Calculated properties

According to vdW-DF-cx, NbMo2VS8 (P-6m2) has a density of states N(E) averaged over approximately EF ± 0.4 eV of 0.326 states/eV per atom, a degree of spin polarisation around EF of -13.24 % and a maximum atom-resolved spin moment of 0.817 Bohr magnetons.
In experiments on RbCl (Fm-3m), the highest zone-centre phonon is 118 cm⁻¹ (film, far-infrared transmission). At the PBEsol level, CsCl-type RbCl (+3% biaxial strain in the (111) plane) (remark: without LO-TO splitting) shows a top zone-centre optical mode of 114 1/cm.
According to r2SCAN, TiIrCo2 (P4/mmm) (+0.5% biaxial strain in the (110) plane) has a cell parameter a of 3.665 Å, a lattice parameter c of 3.682 Å, a density of 12.02 g/cm3, a mean nearest-neighbour distance of 2.581 Å, a minimum first-shell distance around Co of 2.581 Å and a maximum distance from Co to its first-shell neighbors of 2.602 Å.
At the HSE06@PBE level, CaPbZr2O6 (Pmm2) (at 2.5 GPa) shows a theoretical band-gap energy of 4.66 eV.